First-principles data

As measured, unstrained Nb (Im-3m) has a volume of 18.07 Å³/atom (diffraction).
Q: What does EAM (force field) give for Nb (Im-3m) (+1.5% biaxial strain in the (001) plane)?
A: The mean atomic volume is 18 Å³/atom.

Task: estimate the MACE-MPA-0 (machine-learned potential) result for cubic Ru2SrPbO6 (Fm-3m, #225) (pressure: 6 GPa).
Answer: mean atomic volume 12 Å³/atom